Calculated properties

PET-OMat-S (machine-learned potential) predicts that W2Ru2CN (Pm) has a formation enthalpy of 0.11 eV per atom.
WC predicts that Ba2FeAgO6 (#225) (remark: not the ground state) has a formation enthalpy of -1.72 eV per atom.
HSE06 predicts that Be2HgZnSe4 (P3m1) has a formation enthalpy of -0.66 eV per atom.
r2SCAN gives Y2TaNbO8 (#3) a formation enthalpy of -3.52 eV per atom.
PBEsol gives Li2MgC2O6 (#166) a formation enthalpy of -1.92 eV per atom.
r2SCAN gives SrAg2S2 (#164) a formation enthalpy of -1.08 eV per atom.
r2SCAN gives TaAsO5 (#129) a formation enthalpy of -2.21 eV per atom.
PET-OMat-S (machine-learned potential) predicts that CuAgHgSnS4 (I-4) has a formation enthalpy of -0.27 eV per atom.
r2SCAN predicts that Ca3Ga2P4 (#15) has a formation enthalpy of -1.05 eV per atom.
HSE06 gives CsRbK2Cl4 (#10) a formation enthalpy of -2.07 eV per atom.
PBEsol predicts that BeCdZn3Se5 (#44) has a formation enthalpy of -0.65 eV per atom.
BLYP predicts that Rb2MgSiTe4 (#121) has a formation enthalpy of -0.80 eV per atom.
optB88-vdW predicts that SrPdCuZn (#160) has a formation enthalpy of -0.44 eV per atom.
rMS-RPBEl gives CaAuZn2Sn (#107) a formation enthalpy of -0.44 eV per atom.
r2SCAN gives Cu3AsS4 (#215) a formation enthalpy of -0.29 eV per atom. Experiment gives Cu3AsS4 (Pmn21) a formation enthalpy of -172.2 kJ/mol (powder, 298 K, EMF).
HSE06 gives TiRuZnSn (#119) (remark: doubtful: it includes the strain energy of another functional's geometry) a formation enthalpy of -0.34 eV per atom.
PET-OMat-S (machine-learned potential) gives AgCuCdSnS4 (I-4) a formation enthalpy of -0.38 eV per atom.
HSE06+D3(BJ) predicts that ordered GaSe0.5S0.5 (#8) (remark: doubtful: it includes the strain energy of another functional's geometry) has a formation enthalpy of -0.67 eV per atom.
WC gives La2GaAl2Ge (#187) a formation enthalpy of -0.67 eV per atom.
MACE-MPA-0 (machine-learned potential) gives HfSi2GeO8 (Cmm2) a formation enthalpy of -2.66 eV per atom.
PBEsol predicts that LuYRu2Si2 (#99) has a formation enthalpy of -0.84 eV per atom.
PBEsol predicts that Ga6SbAs5 (#8) has a formation enthalpy of -0.15 eV per atom.
PBEsol predicts that Mg2Cd4TeSSe4 (#12) has a formation enthalpy of -0.68 eV per atom.
r2SCAN predicts that Zr5VC2N4 (#187) has a formation enthalpy of -1.34 eV per atom.
PET-OMat-S (machine-learned potential) gives Sc3Bi2 (#166) a formation enthalpy of -0.44 eV per atom.
PBEsol predicts that Tl3InP2Sb2 (#5) has a formation enthalpy of 0.13 eV per atom.
LDA gives Ba2GeSiN4 (I-4) (remark: doubtful: it includes the strain energy of another functional's geometry) a formation enthalpy of -1.04 eV per atom.
r²SCAN+D3(BJ)-ATM predicts that K3InNb2O8 (#164) has a formation enthalpy of -2.47 eV per atom.
MS-PBEl gives NbZn2 (#191) a formation enthalpy of -0.06 eV per atom.
HSE06 predicts that LaNi2BiC (#63) has a formation enthalpy of -0.20 eV per atom.
r2SCAN gives K3O4F (I4/mmm) a formation enthalpy of -1.32 eV per atom.
MS0 gives CsCa4As3 (#123) a formation enthalpy of -0.99 eV per atom.